trigonal LiMgPt₂Al₂ in P3̄m1 | DFT-r2SCAN | net magnetization 0.0 μB per atom
CrSe2 in P-3m1 | r2SCAN+rVV10 | ρ 5.74 g/cm³ | signed distance to the hull of all other phases (positive above) 43 meV/atom | cohesive energy Ec 3.70 eV/atom | density of states at the Fermi level 0.49 per eV per atom
triclinic In₅SnSb₃Te in P1, Fᵢ | a hydrogen-like model (on r2SCAN+rVV10's band mass) (remark: a hydrogen-like estimate) | donor ionisation energy EC − ED calculated with HSE06 0.00 eV | deepest defect level from the nearest band edge (HSE06) 0.00 eV
hexagonal ordered GaTe₀.₂₅Se₀.₇₅ in P6₃mc | G0W0 from r2SCAN (with r2SCAN's spin-orbit coupling added) | minimum vertical band gap from one-shot GW with spin-orbit coupling 1.52 eV | theoretical G0W0+SOC direct–fundamental gap difference 0.00 eV
tetragonal NdZnSbO in P4/nmm | DFT-r2SCAN | cell volume per atom 21 Å^3/atom
tetragonal CsBeP in P4/nmm | DFT-HSE06 | theoretical electronic band gap 0.0 eV
MgCdO2 in I-42d, (112) surface | DFT-r2SCAN | surface energy 1.4 J/m^2
monoclinic Cu₂GaTe₃ in Cc, neutral V_Cu | DFT-r2SCAN | change in total supercell magnetisation on introducing a vacancy 0.00 μB
Hf2(CN2)N2 in P-3m1 | DFT-r2SCAN | cell volume per atom 12 Å^3/atom
CaMnRuGe2 in I-4m2 | DFT-r2SCAN | formation energy E_f of the most favorable swap defect between two different elements 0.23 eV
cubic SrMg₁₆Al₁₂(1 0 0) surface in I4̄3m | DFT-r2SCAN | surface energy 0.8 J/m^2
Sr4Hf3O10 in I4/mmm | DFT-HSE06 | theoretical Eg (direct) 5.53 eV
Nb(2 1 1) surface | r2SCAN+rVV10 | vacuum work function 3.9 eV [expt.: work function = 4.45 eV ((211) face)]
Er2OsAl4Si2 in I4/mmm | DFT-r2SCAN | ρ 6.83 g/cm³ | signed distance to the hull of all other phases (positive above) 20 meV/atom | density of states at the Fermi level 0.38 per eV per atom
Fe3Co2Ga3 in R3m | DFT-r2SCAN | largest atom-resolved magnetic moment 2.93 μB | saturation magnetization 1.19 T | magnitude of the spin polarization at the Fermi level 41 % | energy of the lowest non-ferromagnetic order relative to the ferromagnetic state 12 meV per magnetic atom
Cu4Ga in I4/m | DFT-r2SCAN | formation enthalpy -0.1 eV/atom